SrCr2As2 (I4/mmm): theory against experiment

Resistivity at 300 K: calculated: PBEsol 44 μΩ cm | lab: 430 μΩ cm (along c, 300 K, two-probe with soldered Sn contacts); 48 μΩ cm (in the basal plane, 300 K, four-probe)
Lattice constant c: calculated: PBE 13.1 Å | lab: 13.05 Å
Debye temperature: calculated: r2SCAN 281 K | lab: 256 K (calorimetric, T^3 term of the heat capacity)
Lattice constant a: calculated: PBE 3.926 Å | lab: 3.918 Å
Band gap: calculated: SCAN 0.00 eV; PBE 0.00 eV; PBEsol 0.00 eV; BLYP 0.00 eV; r2SCAN 0.00 eV | lab: 0 eV (metallic, no gap)